DFT results

compound & symmetry & case & method & remark & V/N [Å³ per atom] & measured \\
\hline
NaP$_{3}$O$_{8}$ & C2/m, #12 & -1% [001] uniaxial strain & r²SCAN & - & 10.8 & - \\
GaMn$_{6}$ZrSi$_{5}$ & P-6m2, #187 & - & r²SCAN & - & 13.2 & - \\
CdCaOS & P6$_{3}$mc, #186 & - & SCAN & - & 19.5 & - \\
Au$_{3}$Sr$_{4}$Sb & I4/mmm, #139 & - & PET-OMAD-S (machine-learned potential) & - & 27.8 & - \\
TaHfTeSSe$_{2}$ & Pm, #6 & - & rVV10 & - & 24.6 & - \\
wollastonite-type CaGeO$_{3}$ & - & - & r²SCAN & - & 14.6 & volume 14.31 Å³/atom (diffraction) \\
BiZn$_{4}$As$_{2}$ & P1, #1 & - & PET-OMat-S (machine-learned potential) & - & 21.8 & - \\
NiSrGe$_{3}$ & I4mm, #107 & - & GGA-PBEsol & - & 18.6 & - \\
TaNaSe$_{3}$ & Pnma, #62 & under 3 GPa & PET-OMat-S (machine-learned potential) & - & 24.2 & - \\
CS$_{2}$ & Cmce, #64 & under 2 GPa & DFT-LDA & - & 19.0 & - \\
NaGe6 & Cmcm & - & GFN1-xTB (tight binding) & doubtful: it relaxed to a cell whose proportions differ from the given one's by over 8% & 22.9 & - \\
Hg3ZnS2Se2 & P3m1 & +0.5% uniaxial strain along [1-100] & GGA-PBEsol & - & 25.5 & - \\
Bi$_{8}$PtZnRh$_{2}$ & I4/mmm, #139 & - & PET-OMat-S (machine-learned potential) & - & 26.8 & - \\
NaRbCsAs & P6$_{3}$mc, #186 & - & GGA-PBEsol & - & 37.0 & - \\
RuCo$_{3}$Ni$_{2}$Si$_{4}$ & Pmm2, #25 & - & GGA-PBEsol & - & 11.8 & - \\
NaNiTl2F6 & I4/mmm & - & SevenNet-0 (machine-learned potential) & doubtful & 14.6 & - \\